Simulation summary

When B2 ZrCo [Pm-3m] is calculated with optB86b-vdW, the a-axis lattice constant is 3.165 Å. As measured, ZrCo (Pm-3m) has a = 3.196 Å (X-ray diffraction).

We ran vdW-DF-cx on Heusler Ni2TaAl and found that its E_form is -0.47 eV per atom.

We ran r2SCAN+D3 on yttrium dialuminide [Fd-3m] and found that its volume is 19.9 Å^3/atom.

When LaIn3 [Pm-3m] is calculated with rVV10, the E_form is -0.47 eV per atom. Experiment gives LaIn3 (Pm-3m) a formation enthalpy of -49.94 kcal/mol, or -0.5414 eV/atom (AuCu3 type, 298 K, DTA).

When rubidium tetrachloroaurate(III) [C2/c] is calculated with r2SCAN meta-GGA, the atomization energy per atom is 2.70 eV per atom.

We ran AM05 on trigonal caesium antimony chloride [P321] and found that its volume is 36.1 Å^3/atom. Experiment gives Cs3Sb2Cl9 (P321) a volume of 33.68 Å³/atom (diffraction).

When Zn2In2S5 [R3m] is calculated with optB88-vdW, the E_form is -0.67 eV per atom.

We ran rev-vdW-DF2 on rock-salt muriate of potash [Fm-3m] and found that its E_form is -2.13 eV per atom. Experimentally, it has a formation enthalpy of -436 kJ/mol, or -2.26 eV/atom (NaCl type).

When KInSe2 [C2/c] (r2SCAN+rVV10 optimized structure) is calculated with mBJ, the calculated band gap is 2.69 eV. Experimentally, KInSe2 (C2/c) has a band gap of 2.71 eV (film, UV/visible spectroscopy).

We ran PBE+D3 on beta-cobalt monoaluminide and found that its magnetic moment is 0.00 μ_B/atom.

When B1 lanthanum monotelluride is calculated with HSE06+D3, the bulk modulus is 69 GPa. Experiment gives LaTe (Fm-3m) a bulk modulus of 60.6 GPa.

We ran RPBE on lanthanum copper oxysulfide [P4/nmm] and found that its E_form is -1.94 eV per atom.

When rhodochrosite (MnCO3) [R-3c] is calculated with LAK (remark: in its own antiferromagnetic order), the magnetic moment is 0.00 μ_B/atom.

When hcp Hf [P63/mmc] is calculated with BEEF-vdW, the a-axis lattice constant is 3.202 Å and the c is 5.067 Å. Experiment gives it a = 3.2, c = 5.08 Å (hcp).

When skutterudite cobalt triphosphide is calculated with DFT (PBE), the elastic stiffness coefficient c33 is 316 GPa, the elastic stiffness coefficient c44 is 112 GPa and the elastic stiffness coefficient c66 is 112 GPa.

When Mg7Si4O14(OH)2 [C2] is calculated with optB86b-vdW, the calculated minimum direct energy gap is 4.49 eV.